cubic LiCuTi4S8 [F-43m, no. 216] by PET-OMat-S (machine-learned potential) -> average volume per atom 18.3 Å^3/atom
ThAl2 [P6/mmm] by SevenNet-l3i5 (machine-learned potential) -> formation enthalpy -0.47 eV/atom; vs experimental value: formation enthalpy = -140 kJ/mol, or -0.485 eV/atom (298 K, direct synthesis calorimetry)
W2MoS6, sheet by HSE06@PBE -> electron affinity χ 3.69 eV
hexagonal ZnAg3(0001) surface [P63/mmc, no. 194], t_film = 6.9 Å by LDA -> calculated band gap 0.00 eV
TiCu, thin film exposing the (001) face, t ≈ 12 Å, outermost Ti atoms replaced with Ni by PBEsol (remark: doubtful) -> electronic density of states near the Fermi level (within about 0.2 eV) 0.795 states/eV per atom
W3MoSeS5Te2 [Pm] by r2SCAN+D3(BJ) -> average volume per atom 20.3 Å^3/atom
Ni2SbAs [P-6m2], (11-20) surface, 7.5 Å film by PBEsol -> mean nearest-neighbor separation 2.388 angstrom, vertical distance between the film's topmost and bottommost nuclei 5.994 angstrom, shortest interatomic contact 2.315 angstrom
orthorhombic TiVSi4(010) surface [Amm2, no. 38], t_film = 6.9 Å by PBEsol (remark: doubtful: it includes the strain energy of another functional's geometry) -> specific surface energy 1.98 J/m^2